compound & space group & case & expt. & method & remark & result \\
\hline
Al2 As1 Ga2 N3 & P3m1, no. 156 & at 20 GPa & - & PET-MAD-S 1.6 (machine-learned potential) & - & V/N 11.8 Å³/atom \\
ordered In$_{0.25}$Ga$_{0.25}$Al$_{0.5}$Sb & P-42m, no. 111 & - & - & DFT-PBEsol & - & effective mass of electrons 0.12 mₑ \\
F3 H1 La4 Se2 Te2 & Cm, no. 8 & - & - & hybrid DFT (HSE06) & - & ω$_{max}$(Γ) of the simulation cell 940.2 cm⁻¹; formation energy referenced to the P-6m2 phases of La$_2$TeSeH$_2$ and La$_2$TeSeF$_2$ 2.826 meV atom⁻¹ \\
Ge1 Li3 Rh6 Si2 & Immm, no. 71 & - & - & hybrid DFT (HSE06) & - & longitudinal wave speed c$_L$ in a polycrystal 6.420 km/s; transverse sound velocity v$_t$ of the polycrystalline aggregate 3.662 km/s; Θ$_D$ (elastic) 530.2 K \\
Cd3 Cl2 I1 N1 & Pm, no. 6 & - & - & r2SCAN+rVV10 & doubtful & hole effective mass (harmonic mean over directions) 0.457 mₑ \\
Cr1 Nb6 & C2/m, no. 12 & +0.5% [100] uniaxial strain & - & r2SCAN+rVV10 & - & V/N 17.0 Å³/atom \\
Au9InSb2 & P-3m1 & - & - & rVV10 & doubtful & mean density of states in a window of roughly ±0.4 eV centred on E$_F$ 0.339 states/eV per atom \\
Se6 Ti2 Zr1 & R-3, no. 148 & (0001) plane strained biaxially by +4.5%, remaining dimensions unchanged & - & rVV10 & - & min. optical phonon freq. at Γ (imag. as negative) -44.91 cm⁻¹ \\
Ge1 Ni1 & I4$_1$/amd, no. 141 & - & Ge1 Ni1 (Pnma): volume = 13.40 Å³/atom (diffraction) & DFT (r2SCAN) & - & V/N 12.7 Å³/atom \\
Cd1 Pb2 S5 Sn2 & R-3m, no. 166 & - & - & DFT (r2SCAN) & - & ΔH$_f$ -0.57 eV per atom \\
O1 Sr1 Te1 Zn1 & P6$_3$mc, no. 186 & - & - & r2SCAN+D3(BJ)-ATM & - & ΔH$_f$ -1.84 eV per atom \\
Bi2 Cl1 H2 I3 & P3m1, no. 156 & - & - & HSE06+D3 & - & computed minimum vertical band gap 1.688 eV \\
ordered Mg$_{0.4}$Hg$_{0.6}$S$_{0.2}$Te$_{0.8}$ & R3m, no. 160 & - & - & DFT (r2SCAN) & - & min. optical phonon freq. at Γ (imag. as negative) 14.82 cm⁻¹ \\
F6 K1 Na3 Rb2 & C2, no. 5 & - & - & r2SCAN+D3(BJ) & - & effective mass of electrons 0.55 mₑ \\
C1 Ge7 & Pm, no. 6 & - & - & HSE12s & - & computed energy gap 0.00 eV \\
S4 Ta1 W1 & P-6m2, no. 187 & - & - & rVV10 & - & V/N 19.2 Å³/atom \\